DFT results

We ran r2SCAN on the (001) face of hafnium diselenide (space group P2₁/c, No. 14) (d_slab = 6.5 Å) and found that its theoretical smallest direct gap is 1.461 eV. Experimentally, bulk HfSe2 (1T, P-3m1) has a smallest direct gap of 2.02 eV (reflectivity).

When a neutral mercury-site vacancy (V_Hg) in barium mercury oxide (BaHgO₂) (space group R-3m, No. 166) (periodic cell with 28 atoms) is calculated with PBEsol, the mean outward shift of the defect site's first shell of neighbours is 0.182 Å and the largest shift of a host atom is 0.182 Å.